DFT results

Q: What does AFQMC give for zincblende BeO?
A: The B0 is 225 GPa.
Experiment gives BeO (bromellite, P63mc) a bulk modulus of 210 GPa.

Q: What does r2SCAN meta-GGA give for Mg2Zn3HgO6 (C2)?
A: The directionally averaged hole effective mass (harmonic mean) is 1.079 m_0.

Task: estimate the HSE06 hybrid DFT result for RbTaO3 (Cmmm) (on the lattice of KTaO3).
Answer: calculated bandgap energy 3.57 eV

Q: What does DFT (PBEsol) give for Li2ZnGeSe4 (I-42m)?
A: The ΔHf is -0.74 eV/atom.

Q: What does PET-OMat-S (machine-learned potential) give for CaTiIr2Ge (I-4m2)?
A: The lowest Γ-point phonon frequency excluding acoustic modes (imaginary reported as negative) is 110.0 cm^-1.

Q: What does DFT (PBEsol) give for HfZrMg10 (C2/m)?
A: The ΔHf is 0.08 eV/atom.

Task: estimate the r2SCAN+rVV10 result for Ni4CuAl3 (P4/mmm).
Answer: calculated bandgap energy 0.00 eV

Q: What does vdW-DF-cx give for ZrPtPdAu (Pmmm)?
A: The ΔHf is -0.64 eV/atom.

Q: What does HSE06 hybrid DFT give for MoSi2-type Ti2Pd (I4/mmm) (+1.5% biaxial strain in the (110) plane)?
A: The volume is 16.1 Å3/atom.
In experiments on unstrained Ti2Pd (I4/mmm), the volume is 16.00 Å³/atom (diffraction).

Task: estimate the BEEF-vdW result for ScSn (Cmcm).
Answer: volume 24.2 Å3/atom

Q: What does DD-RSH-CAM give for Na4OCl2 (I4/mmm)?
A: The calculated bandgap energy is 5.74 eV.

Q: What does r2SCAN+rVV10 give for Rb2FeBr4 (I4/mmm) (remark: not the ground state)?
A: The magnetization M is 0.57 μB per atom.

Q: What does AM05+SOC give for TiNi2Al (Fm-3m)?
A: The calculated bandgap energy is 0.00 eV.
Experiment gives TiNi2Al (Fm-3m) a band gap of 0 eV (Heusler, a metal, no gap).

Q: What does PET-OMAD-S+D3(BJ) (machine-learned potential) give for LiHfPdGa (F-43m)?
A: The volume is 14.6 Å3/atom.

Q: What does HSE12s give for TiCoSi (P4/nmm)?
A: The calculated bandgap energy is 0.00 eV.

Q: What does MACE-MPA-0 (machine-learned potential) give for TiAlCo4 (F-43m) (remark: without LO-TO splitting)?
A: The highest optical phonon frequency at Γ is 378 cm^-1.

Task: estimate the PET-OMAD-S (machine-learned potential) result for Pb3Zn2S5 (R-3m).
Answer: ΔHf -0.51 eV/atom

Q: What does DFT (PBEsol) give for ZnHgSe2 (Cm) (+2% uniaxial strain along [001])?
A: The energy relative to the unstrained structure is 1.717 meV atom⁻¹ and the uniaxial stress (tension positive) is 1.103 GPa.

Task: estimate the r2SCAN+SOC result for Ge4AsP3 (I4mm).
Answer: volume 18.5 Å3/atom

Task: estimate the r2SCAN+rVV10 result for Cd2MnI5Cl (Cm) (+3% uniaxial strain along [100], other dimensions held).
Answer: magnetization M 0.56 μB per atom

Q: What does DFT-LDA give for In4AlAs2P3 (Imm2)?
A: The effective mass of electrons is 0.04 m_0.

Task: estimate the r2SCAN+D4 result for Zn3Hg3SeTe5 (Pmm2).
Answer: volume 30.4 Å3/atom

Task: estimate the r2SCAN+D3(BJ)-ATM result for Ag3InGa2Te6 (C2).
Answer: formation energy referenced to the P-4m2 phases of AgGaTe2 and AgInTe2 -1.497 meV atom⁻¹

Q: What does vdW-DF-cx give for Mg2NiN2 (C2/m) (+3% biaxial strain in the (001) plane) (remark: doubtful: it relaxed to a cell whose proportions differ from the given one's by over 8%)?
A: The volume is 12.4 Å3/atom.

Q: What does r2SCAN meta-GGA give for Ba2Ca2InGa3Al4 (I4mm) (remark: without LO-TO splitting)?
A: The highest optical phonon frequency at Γ is 272 cm^-1.

Task: estimate the vdW-DF result for CsKS (R-3m).
Answer: volume 41.3 Å3/atom

Task: estimate the HSE06 hybrid DFT result for TiPtHg (P4/nmm).
Answer: calculated bandgap energy 0.00 eV

Q: What does rVV10 give for Ga2PbBr6 (R3) (-4.5% biaxial strain in the (0001) plane, other dimensions held) (remark: without LO-TO splitting)?
A: The highest optical phonon frequency at Γ is 296 cm^-1.

Task: estimate the DFT (PBEsol) result for Al3NP2 (P3m1) (remark: without LO-TO splitting).
Answer: highest optical phonon frequency at Γ 666 cm^-1

Q: What does r2SCAN meta-GGA give for Rh4NiPtAl6 (I4/mmm)?
A: The lattice constant a is 4.217 Å, the cell length c is 17.82 Å, the ρ_calc is 8.666 g/cm³ and the mean nearest-neighbour distance is 2.573 Å.

Q: What does HSE06 hybrid DFT give for PbCdSnS3 (P3m1) (+1.5% biaxial strain in the (0001) plane)?
A: The calculated lowest direct band-gap energy E_dir is 0.906 eV, the energy relative to the unstrained structure is 3.210 meV atom⁻¹ and the ⟨σ∥⟩ (tension positive) is 1.433 GPa.

Task: estimate the HSE06 hybrid DFT result for zincblende ZnTe.
Answer: calculated bandgap energy 2.23 eV
Measurements on it find a band gap of 2.28 eV (zincblende, 300 K).